Simulation summary

Au2B in Pnnm, on the lattice of Pt2B
functional: DFT-PBEsol
remark: without LO-TO splitting
highest Γ-point phonon frequency: 581 cm^-1

In4N2PAs in #6, shear strain of +6.75% between the [010] and [001] directions
functional: DFT-PBEsol
remark: without LO-TO splitting
highest Γ-point phonon frequency: 492 cm^-1

Mo2SSe2Te in Pm, +2% biaxial strain in the (001) plane
functional: HSE06+D3
remark: without LO-TO splitting
highest Γ-point phonon frequency: 411 cm^-1

alpha-Ti in P63/mmc, +1% uniaxial strain along [11-20], other dimensions held
functional: DFT-r2SCAN
remark: without LO-TO splitting
highest Γ-point phonon frequency: 166 cm^-1

La2PdCu3 in Pmm2
functional: DFT-PBEsol
remark: without LO-TO splitting
highest Γ-point phonon frequency: 204 cm^-1

CaF2 in #225, shear strain of +2.25% between the [110] and [001] directions
functional: DFT-r2SCAN
remark: without LO-TO splitting
highest Γ-point phonon frequency: 330 cm^-1
measured: unstrained CaF2 (fluorite, Fm-3m): highest zone-centre phonon = 323 cm⁻¹ (single crystal, 300 K, Raman spectroscopy)

WOF3 in #63, ε_biax = +0.8% in the (100) plane
functional: rVV10
remark: without LO-TO splitting
highest Γ-point phonon frequency: 784 cm^-1

PtCuAl in Imm2
functional: EAM (force field)
remark: doubtful: it relaxed to a cell whose proportions differ from the given one's by over 8%; without LO-TO splitting
highest Γ-point phonon frequency: 285 cm^-1

SnSrP2O8 in #12
functional: DFT-r2SCAN
remark: without LO-TO splitting
highest Γ-point phonon frequency: 1203 cm^-1

Pt3Co in #221, ε_biax = +1.5% in the (001) plane
functional: MEAM (force field)
remark: without LO-TO splitting
highest Γ-point phonon frequency: 207 cm^-1

CoRh2Mo3 in #187
functional: DFT-HSE06
remark: doubtful: the run may have ended in a false, metastable or unconverged electronic or spin state; without LO-TO splitting
highest Γ-point phonon frequency: 349 cm^-1

Re2CaO8 in #164
functional: DFT (LDA)
remark: doubtful: it relaxed to a cell whose proportions differ from the given one's by over 8%; without LO-TO splitting
highest Γ-point phonon frequency: 1013 cm^-1

LaSc2Zn in P4/mmm
functional: SevenNet-l3i5 (machine-learned potential)
remark: without LO-TO splitting
highest Γ-point phonon frequency: 160 cm^-1

Ta4CO in #12, with the lattice vectors of Ta4CN
functional: DFT-PBEsol
remark: without LO-TO splitting
highest Γ-point phonon frequency: 675 cm^-1

GaMnInF6 in #149, (0001) biaxial strain, ε∥ = +3%, ε⊥ = 0
functional: PBEsol0
remark: without LO-TO splitting
highest Γ-point phonon frequency: 508 cm^-1

Zn3Hg3S5Se in #156
functional: PET-OMAD-S (machine-learned potential)
remark: without LO-TO splitting
highest Γ-point phonon frequency: 325 cm^-1